DFT results

stishovite (SiO₂), at 16 GPa by DFT-PBEsol → bulk modulus 368 GPa; vs measured: SiO2 (stishovite, P42/mnm) at ambient pressure: bulk modulus 300 GPa (adiabatic, derived from shock data, shock Hugoniot data)
Sn₂GeSi in P-4m2 by DFT (LDA) → bulk modulus 61 GPa
Nb₂WCN₂ in P-6m2 by DFT-PBEsol → bulk modulus 339 GPa
Nb₂B in P-3m1, on the lattice of Nb2C by DFT-r2SCAN → bulk modulus 222 GPa
rock-salt YAs in Fm-3m by DFT-PBEsol → bulk modulus 83 GPa
Ti₃ScN₄ in Pm-3m by DFT-PBEsol → bulk modulus 276 GPa
SrCaW2O8 in I-4 by DFT-PBEsol → bulk modulus 76 GPa
Zn₂BeS₃ in P3m1 by DFT-PBEsol → bulk modulus 84 GPa
LaSn2Pb in P4/mmm by PET-OMAD-S (machine-learned potential) → bulk modulus 54 GPa
α-Mg₃Sb₂ by DFT-PBEsol → bulk modulus 45 GPa; vs measured: bulk modulus 38 GPa (trigonal CaAl2Si2-type, 300 K, equation of state fit to powder XRD)
InNaO₂ in R-3m by PET-OMAD-S (machine-learned potential) → bulk modulus 93 GPa
AgAuInSb in P3m1 by PET-OMat-S (machine-learned potential) → bulk modulus 66 GPa
SnSi3 in P-4m2, -0.75% biaxial strain in the (001) plane by DFT-PBEsol → bulk modulus 79 GPa
Al₂GaSb₂As in I-4m2 by DFT-PBE → bulk modulus 54 GPa
B₃As₂Sb in I-4m2 by DFT-PBEsol → bulk modulus 127 GPa
CdHgSe2 in R3m by DFT-PBEsol → bulk modulus 52 GPa
Na₄I₃Br in Pm-3m by PET-OMAD-S (machine-learned potential) → bulk modulus 17 GPa
FeNbSb half-Heusler by DFT-PBEsol → bulk modulus 184 GPa
SnO2 in P-3m1 by PBE+D3(BJ) → bulk modulus 62 GPa; vs measured: SnO2 (cassiterite, P42/mnm): bulk modulus 218 GPa (isothermal)
Na in C2/m by PET-OMAD-S (machine-learned potential) (remark: doubtful) → bulk modulus 8 GPa; vs measured: Na (bcc, Im-3m): bulk modulus 6.4 GPa
BAl2P2As in I-4m2 by PET-OMAD-S (machine-learned potential) → bulk modulus 96 GPa
AlGa₃Sb₄ in R3m by PET-OMAD-S (machine-learned potential) → bulk modulus 48 GPa
AuCu3-type In₃Sc by DFT-PBEsol → bulk modulus 66 GPa
CuAu-ordered GaInP₂ in P-4m2, +1% biaxial strain in the (001) plane by DFT-PBEsol → bulk modulus 71 GPa